Calculated properties

Measurements on WSe2 (1H monolayer, P63/mmc) find a hole mass of 0.4 m_e (monolayer, doped, scanning SET compressibility).
Q: What does rev-vdW-DF2 give for WSe2 (tungsten(IV) selenide) (space group P-6m2) (at 2 GPa)?
A: The hole conductivity effective mass (directional harmonic mean) is 0.913 mₑ.

Task: estimate the DFT (PBEsol) result for Sr2SiO4 (distrontium silicate) (space group I4/mmm).
Answer: hole conductivity effective mass (directional harmonic mean) 1.134 mₑ, Hill shear modulus 84.75 GPa, Hill-averaged Young's modulus 211.5 GPa, C11 231.3 GPa and C12 94.15 GPa

Task: estimate the PBEsol+D3(BJ) result for C22H12S4 (space group P-1) (remark: doubtful).
Answer: hole conductivity effective mass (directional harmonic mean) 4.000 mₑ

Q: What does r2SCAN meta-GGA give for Ba2In2O5 (space group Ima2) (-0.5% biaxial strain in the (001) plane) (remark: doubtful)?
A: The hole conductivity effective mass (directional harmonic mean) is 0.716 mₑ.

Q: What does MVS give for Fr2NaLiTe2 (space group P-4m2)?
A: The hole conductivity effective mass (directional harmonic mean) is 0.877 mₑ.

Task: estimate the GLLB-SC result for Al6Se5S (space group P3m1) (-1.5% biaxial strain in the (0001) plane).
Answer: hole conductivity effective mass (directional harmonic mean) 0.741 mₑ

Q: What does rSCAN give for YCoZn4 (space group F-43m) (at 7.5 GPa)?
A: The hole conductivity effective mass (directional harmonic mean) is 0.211 mₑ.

Q: What does rSCAN give for AlPSnS (space group P3m1)?
A: The hole conductivity effective mass (directional harmonic mean) is 0.496 mₑ.

Q: What does DFT (PBEsol) give for SrAl2PtO6 (space group R-3)?
A: The hole conductivity effective mass (directional harmonic mean) is 2.250 mₑ, the Hill shear modulus is 60.16 GPa, the Hill-averaged Young's modulus is 154.6 GPa, the C11 is 284.5 GPa and the C12 is 83.41 GPa.

Task: estimate the rVV10 result for C6H2F4O2 (space group P21/c) (remark: doubtful).
Answer: hole conductivity effective mass (directional harmonic mean) 8.133 mₑ

Task: estimate the DFT (PBEsol) result for monoclinic nickel(II) tungstate (+2% biaxial strain in the (010) plane) (remark: doubtful: the gap is so narrow that the bands may be inverted).
Answer: hole conductivity effective mass (directional harmonic mean) 1.461 mₑ

Task: estimate the r2SCAN meta-GGA result for UCd2O5 (space group C2/c) (+3% biaxial strain in the (001) plane) (remark: doubtful: two programs disagree under PBEsol).
Answer: hole conductivity effective mass (directional harmonic mean) 2.088 mₑ

Task: estimate the rVV10 result for SnH3BCl5NSi (space group P21/m).
Answer: hole conductivity effective mass (directional harmonic mean) 3.036 mₑ

Task: estimate the AM05 result for SnSiO4 (space group Cmmm).
Answer: hole conductivity effective mass (directional harmonic mean) 1.413 mₑ

Q: What does GLLB-SC give for half-Heusler ZrPtPb?
A: The hole conductivity effective mass (directional harmonic mean) is 0.309 mₑ.

Q: What does rVV10 give for α-Bi2SeO5 (+1.8% shear strain between [001] and [100])?
A: The hole conductivity effective mass (directional harmonic mean) is 1.576 mₑ, the energy relative to the unstrained structure is 0.450 meV/atom and the shear stress τ is 0.486 GPa.

Q: What does EV93 give for K4CuAgSbBi (space group Cm)?
A: The hole conductivity effective mass (directional harmonic mean) is 1.570 mₑ.

Q: What does DFT (PBEsol) give for BaSnF6 (barium hexafluorostannate) (space group Fm-3m) (remark: doubtful)?
A: The hole conductivity effective mass (directional harmonic mean) is 9.306 mₑ.

Q: What does DFT (PBEsol) give for SiN (silicon mononitride) (space group Pnnm) (at 8 GPa)?
A: The hole conductivity effective mass (directional harmonic mean) is 0.461 mₑ, the Hill shear modulus is 82.32 GPa, the Hill-averaged Young's modulus is 199.6 GPa, the ν_VRH is 0.212 and the longitudinal wave velocity of the polycrystalline aggregate is 8.713 km s⁻¹.

Task: estimate the r2SCAN+D3(BJ) result for C6H10F6N2Si (space group P2/c) (at 8 GPa).
Answer: hole conductivity effective mass (directional harmonic mean) 3.239 mₑ

Q: What does rev-vdW-DF2 give for HfPtS3Te (space group P3m1) (+4.5% uniaxial strain along [0001], other dimensions held) (remark: doubtful: the gap is so narrow that the bands may be inverted)?
A: The hole conductivity effective mass (directional harmonic mean) is 2.415 mₑ.

In the lab, ZnS (phase not stated) shows a hole mass of 0.59 m_e.
Q: What does r2SCAN meta-GGA give for 4H-zinc(II) sulfide?
A: The hole conductivity effective mass (directional harmonic mean) is 0.438 mₑ.

Task: estimate the DFT (PBEsol) result for GaBN2 (space group P3m1) (+1% biaxial strain in the (0001) plane).
Answer: hole conductivity effective mass (directional harmonic mean) 0.702 mₑ, energy relative to the unstrained structure 2.642 meV/atom and average in-plane stress (tensile positive) 5.075 GPa

Task: estimate the BEEF-vdW result for C16H28N2S2Zn (space group C2).
Answer: hole conductivity effective mass (directional harmonic mean) 3.370 mₑ